{"compound": "Ir2ZnB2", "space_group": "I4/mmm", "system": "Mg substituting for Zn, 1 in 5", "method": "r2SCAN meta-GGA", "calculated occupied-unoccupied gap [eV]": 0.000}
{"compound": "barium zirconium oxide", "space_group": "I4/mcm", "system": "point defect La_{Zr}, 1-in-6 replacement", "method": "DFT (PBE)", "substitutional energy [eV]": 3.78}
{"compound": "Al4Ni3Co", "space_group": "Im-3m", "method": "MEAM (force field)", "ΔH_mix relative to CoAl (Pm-3m) and NiAl (Pm-3m) [meV atom⁻¹]": 45.25}
{"compound": "AlInP2", "space_group": "P3m1", "system": "point defect Si_{Al}, 1-in-9 replacement", "lab value": "Al0.5In0.5P (alloy, F-43m): smallest direct gap 2.69 eV (film, 5 K)", "method": "HSE03", "calculated widest band gap in the vicinity of the Fermi level [eV]": 1.295, "calculated occupied-unoccupied gap [eV]": 0.245, "highest spin magnetic moment among all atomic sites [μB]": 0.130}
{"compound": "SnPbSe2 (100) surface", "space_group": "P4/nmm", "system": "d_slab = 4.3 Å", "method": "PBE0@PBE", "ionization potential (IP) [eV]": 5.52}
{"compound": "wurtzite magnesium telluride", "space_group": "P6_3mc", "system": "point defect P_{Te}, biaxial ε_∥ = -0.75% on (0001), 5.56% P", "lab value": "undoped MgTe (β, wurtzite, P63mc): band gap 3.49 eV (direct)", "method": "WC", "calculated widest band gap in the vicinity of the Fermi level [eV]": 2.362, "calculated occupied-unoccupied gap [eV]": 0.000}
{"compound": "Si2GeN4", "space_group": "P2_1/m", "system": "point defect Vac_{Si}^{0} (site 2 of 2), vs. pure elements, 42 atoms/cell", "method": "DFT (PBEsol)", "E_f [eV]": 11.95}
{"compound": "Sn6Cu3Au2Pd", "space_group": "R3", "method": "DFT (PBEsol)", "formation energy from the elements [eV/atom]": -0.21}
{"compound": "vanadium(IV) oxide", "system": "(100)-oriented film, approximately 11 Å thick, with S on the outermost O sites", "method": "vdW-DF2", "near-Fermi-level density of states (DOS, window half-width ≈ 0.2 eV) [states/eV per atom]": 0.420, "spin polarisation of the electronic states near the Fermi level [%]": 89.39, "highest spin magnetic moment among all atomic sites [μB]": 1.275}
{"compound": "WMoO6", "space_group": "Pm", "system": "sheet, 2 layers", "method": "rev-vdW-DF2", "remark": "doubtful", "electron affinity χ [eV]": 8.37}
{"compound": "Sn2SiGeSe4S4", "system": "free-standing 2D crystal", "method": "DFT (PBE)", "electron affinity χ [eV]": 5.64}
{"compound": "WTa (010) surface", "space_group": "Cmmm", "system": "d_slab = 13.9 Å", "method": "RPBE", "near-Fermi-level density of states (DOS, window half-width ≈ 0.2 eV) [states/eV per atom]": 0.863}
{"compound": "WNbS4", "system": "point defect Sc_{Nb} in a sheet, 1-in-6 replacement", "method": "PET-OMat-S (machine-learned potential)", "substitutional energy [eV]": 0.37}
{"compound": "RhCoRu", "space_group": "P3m1", "method": "DFT (PBEsol)", "ρ_calc [g/cc]": 11.62, "average nearest-neighbor distance [Å]": 2.537, "mean bond length at the Co site for 12-fold coordination [Å]": 2.586, "mean bond length at the Rh site for 12-fold coordination [Å]": 2.626}
{"compound": "Ge2N2O (010) surface", "space_group": "Cmc2_1", "system": "d_slab = 11.7 Å", "method": "HSE06@PBE", "electron affinity χ [eV]": 4.51}
{"compound": "InSc2N3 (110) surface", "space_group": "I4/mmm", "system": "d_slab = 6.8 Å", "method": "DFT-LDA", "electron affinity χ [eV]": 3.13}
{"compound": "trititanium pentaoxide (001) surface", "space_group": "Cmcm", "system": "d_slab = 9.7 Å", "method": "DFT-LDA", "near-Fermi-level density of states (DOS, window half-width ≈ 0.2 eV) [states/eV per atom]": 0.464}
{"compound": "magnesium monoxide (001) surface", "system": "d_slab = 8.4 Å", "lab value": "MgO (Fm-3m): ionisation energy 9.1 eV (UPS)", "method": "PW91", "ionization potential (IP) [eV]": 5.28}
{"compound": "Hf2SSe3", "space_group": "P-3m1", "system": "P substituting for S, 1 in 6", "method": "r2SCAN+D3(BJ)", "a-axis lattice constant [Å]": 7.404, "cell length c [Å]": 6.115, "avg. dopant–NN distance (3 neighbors) [Å]": 2.525, "lattice volume change on a per-atom basis [%]": -0.941}
{"compound": "α-germanium(II) selenide", "system": "free-standing 2D crystal, 1-layer", "method": "DFT (PBE)", "remark": "doubtful", "hole conductivity effective mass (directional harmonic mean) [m_e]": 0.190}
{"compound": "Ti2NP (11-20) surface", "space_group": "R-3m", "system": "d_slab = 6.4 Å", "method": "DFT (PBE)", "γ_surf [J/m^2]": 1.65}
{"compound": "Hg2SiO4", "space_group": "Fddd", "system": "point defect Al_{Si}, 1-in-4 replacement", "method": "PBE+D3(BJ)", "calculated widest band gap in the vicinity of the Fermi level [eV]": 1.133, "calculated occupied-unoccupied gap [eV]": 0.000}
{"compound": "CoIrV6", "space_group": "Pm-3", "system": "point defect Fe_{Co}, 1-in-4 replacement", "method": "TPSS", "near-Fermi-level density of states (DOS, window half-width ≈ 0.4 eV) [states/eV per atom]": 0.875}
{"compound": "rutile nickelous fluoride", "space_group": "P4_2/mnm", "system": "point defect H_{i}^{0}, supercell of 24 atoms", "method": "r2SCAN meta-GGA", "remark": "doubtful", "total magnetization of the cell [μB]": 0.444, "highest spin magnetic moment among all atomic sites [μB]": 1.727}
{"compound": "elemental manganese (001) surface", "space_group": "Fm-3m", "system": "d_slab = 7.0 Å", "method": "DFT (PBEsol)", "remark": "doubtful", "γ_surf [J/m^2]": 4.15}
{"compound": "TaNbN2", "space_group": "P-6m2", "system": "(11-20) surface, 7.4 Å film", "method": "DFT-LDA", "electron work function [eV]": 4.10}
{"compound": "hafnium trisulphide", "space_group": "P2_1/m", "system": "free-standing 2D crystal, 1-layer", "method": "optB88-vdW", "hole conductivity effective mass (directional harmonic mean) [m_e]": 0.459}
{"compound": "ZrPbS3 (010) surface", "space_group": "Pnma", "system": "d_slab = 5.6 Å", "method": "HSE06@PBE", "ionization potential (IP) [eV]": 6.03}
{"compound": "AuRbO2", "space_group": "Cmcm", "lab value": "volume 20.89 Å³/atom (diffraction)", "method": "SevenNet-l3i5+D3(BJ) (machine-learned potential)", "remark": "doubtful: it relaxed to a cell whose proportions differ from the given one's by over 8%", "volume per atom [Å3/atom]": 21.2}
{"compound": "layered TiLiO2 (11-20) surface", "system": "d_slab = 8.6 Å", "method": "r2SCAN meta-GGA", "near-Fermi-level density of states (DOS, window half-width ≈ 0.2 eV) [states/eV per atom]": 0.210}
{"compound": "hafnium zirconate", "space_group": "P-4m2", "system": "point defect Vac_{Zr}^{0}, supercell of 24 atoms", "method": "DFT (PBEsol)", "total magnetization of the cell [μB]": 4, "highest spin magnetic moment among all atomic sites [μB]": 0.750}
{"compound": "Si3Ge", "space_group": "Imm2", "system": "point defect Si_{i}^{0}, supercell of 32 atoms", "method": "DFT (PBE)", "calculated occupied-unoccupied gap [eV]": 0.000}